{"compound": "Ni7Pd", "space_group": "No. 12", "method": "PET-OMat-S (machine-learned potential)", "remark": "without LO-TO splitting", "top zone-centre optical mode [1/cm]": 299}
{"compound": "rock-salt titanium carbide", "method": "GFN1-xTB (tight binding)", "remark": "without LO-TO splitting", "top zone-centre optical mode [1/cm]": 379}
{"compound": "GaIn3As2P2", "space_group": "No. 115", "method": "PBE", "remark": "without LO-TO splitting", "top zone-centre optical mode [1/cm]": 306}
{"compound": "h-magnesium oxide", "system": "+2.25% [0001] uniaxial strain, lateral dimensions fixed", "method": "PBE", "remark": "without LO-TO splitting", "top zone-centre optical mode [1/cm]": 498, "observed": "unstrained MgO (rocksalt, Fm-3m): highest zone-centre phonon = 396 cm⁻¹ (single crystal, 300 K, infrared spectroscopic ellipsometry)"}
{"compound": "Co2IrTa", "space_group": "No. 123", "method": "PET-OMat-S (machine-learned potential)", "remark": "without LO-TO splitting", "top zone-centre optical mode [1/cm]": 235}
{"compound": "GeSi7", "space_group": "No. 215", "method": "GFN1-xTB (tight binding)", "remark": "without LO-TO splitting", "top zone-centre optical mode [1/cm]": 439}
{"compound": "Ru4N", "space_group": "No. 221", "system": "at the lattice parameters of Fe4N", "method": "PET-OMat-S (machine-learned potential)", "remark": "without LO-TO splitting", "top zone-centre optical mode [1/cm]": 655}
{"compound": "WMoS4", "system": "sheet, +1% biaxial strain in its plane", "method": "PBEsol", "remark": "without LO-TO splitting", "top zone-centre optical mode [1/cm]": 455}
{"compound": "YScGaN3", "space_group": "P3m1", "system": "on the lattice of YScInN3", "method": "PET-OMAD-S (machine-learned potential)", "remark": "without LO-TO splitting", "top zone-centre optical mode [1/cm]": 567}
{"compound": "Mg2Ag2CS", "space_group": "No. 99", "method": "PET-MAD-S 1.6 (machine-learned potential)", "remark": "without LO-TO splitting", "top zone-centre optical mode [1/cm]": 555}
{"compound": "ZnHgS2", "space_group": "No. 186", "method": "PBEsol", "remark": "without LO-TO splitting", "top zone-centre optical mode [1/cm]": 330}
{"compound": "Bi2FeAlO6", "space_group": "C2/m", "method": "MACE-MPA-0 (machine-learned potential)", "remark": "without LO-TO splitting", "top zone-centre optical mode [1/cm]": 636}